Computed values

Sc3AsO6 (space group P-1) by r²SCAN+rVV10 => cell volume per atom 13.4 Å^3/atom
SrGa2Sn3 (space group Pmn2_1) by r²SCAN => cell volume per atom 27.8 Å^3/atom
La2NiSnO6 (space group P2_1/c) by HSE => cell volume per atom 12.9 Å^3/atom
Li4O (space group P-3m1) by r²SCAN => cell volume per atom 13.5 Å^3/atom
Co2Fe6V3O16(PO4) (space group C2) by r²SCAN+U => cell volume per atom 11.9 Å^3/atom
Cr4Sb2P3 (space group Pm) by r²SCAN+rVV10 => cell volume per atom 17.0 Å^3/atom
In5Si2 (space group C2/m) by r²SCAN => cell volume per atom 25.3 Å^3/atom
Zr2Ni6Al5 (space group Pm-3) by r²SCAN => cell volume per atom 13.5 Å^3/atom
potassium dithioferrate (space group C2/c) by r²SCAN => cell volume per atom 25.0 Å^3/atom [measured: volume 24.80 Å³/atom (diffraction)]
NiCoScF7 (space group P21/c) by r²SCAN+U => cell volume per atom 12.2 Å^3/atom
ordered In0.75Al0.25Bi (space group P-42m) by r²SCAN+rVV10 => cell volume per atom 30.1 Å^3/atom
LaMnNi2 (space group R-3m) by r²SCAN => cell volume per atom 18.4 Å^3/atom
Zr2TiAs4 (space group R-3m), no spin by r²SCAN+rVV10 => cell volume per atom 20.9 Å^3/atom
ScGeS3 (space group R-3) by r²SCAN+rVV10 => cell volume per atom 21.7 Å^3/atom
Rh2CCl2 (space group P-3m1) by r²SCAN => cell volume per atom 16.3 Å^3/atom
HfMo2O5 (space group C2/m) by r²SCAN => cell volume per atom 12.7 Å^3/atom
Pd2HfO6 (space group C2/m) by r²SCAN => cell volume per atom 11.8 Å^3/atom
AgZn2InTe4 (space group I-4) by r²SCAN+rVV10 => cell volume per atom 30.6 Å^3/atom
Ni2MoSe5 (space group P3m1) by r²SCAN+rVV10 => cell volume per atom 18.9 Å^3/atom
Mg5CoFe12O24 (space group Imm2) by r²SCAN+U => cell volume per atom 10.8 Å^3/atom
Co5Ga8 (space group I-43m) by DFT-LDA => cell volume per atom 12.0 Å^3/atom
CoNi (space group P-3m1) by r²SCAN => cell volume per atom 10.6 Å^3/atom
PbIrO4 (space group P1) by r²SCAN => cell volume per atom 12.7 Å^3/atom
Hf2Ni9Ge (space group R3m) by r²SCAN => cell volume per atom 12.3 Å^3/atom
Fe3SnSi (space group P-6m2) by r²SCAN => cell volume per atom 14.5 Å^3/atom
Mg3TaO5 (space group C2/m) by r²SCAN => cell volume per atom 10.8 Å^3/atom
PdAs2S4 (space group P-3m1) by r²SCAN+rVV10 => cell volume per atom 18.7 Å^3/atom
Ni2GeTe5 (space group Pm) by r²SCAN+rVV10 => cell volume per atom 24.1 Å^3/atom
V4CrRh (space group Cm) by r²SCAN => cell volume per atom 13.1 Å^3/atom
ZrNiAg2 (space group Pmmm) by r²SCAN => cell volume per atom 17.0 Å^3/atom
Li2IrTeSe5 (space group P2_1/m) by r²SCAN => cell volume per atom 24.5 Å^3/atom
Ti2Si2O7 (space group P21/c) by r²SCAN+U => cell volume per atom 11.0 Å^3/atom